DFT results

| formula | symmetry | system | method | result | experimental value |
|---|---|---|---|---|---|
| MgZnO2 | Ima2 | - | DFT (PBEsol) | conduction-band effective mass 0.25 mₑ | - |
| GaAl4BN6 | Cm | at 3 GPa | DFT (PBE) | calculated min. direct gap 3.549 eV | - |
| AlVC$_{2}$ | P3m1, #156 | under uniaxial strain of -2% in the [0001] direction | DFT (PBEsol) | mean transverse normal strain 0.431 % | - |
| Al$_{2}$PAs | P3m1, #156 | - | DFT (PBE) | harmonic average of the effective mass of holes over crystal directions 0.335 mₑ | - |
| BiCrO3 | R32 | -3% uniaxial strain along [0001], other dimensions held | PBE+U | maximum atom-resolved spin moment 2.933 μ_B | unstrained BiCrO3 (monoclinic distorted perovskite, C2/c): ordered moment 2.55 μB (powder, for Cr, neutron diffraction) |
| V2MoRu | Fm-3m | - | WC | lowest optical phonon frequency at Γ (imaginary shown as negative) 200.7 cm^-1 | - |
| EuZnSn | Immm, #71 | - | MACE-MPA-0 (machine-learned potential) | average volume per atom 25.9 Å³/atom | - |
| Sn3SiC4 | P-43m | +1.6% biaxial strain in the (001) plane | DFT (PBEsol) | calculated band gap E$_{g}$ 1.49 eV | - |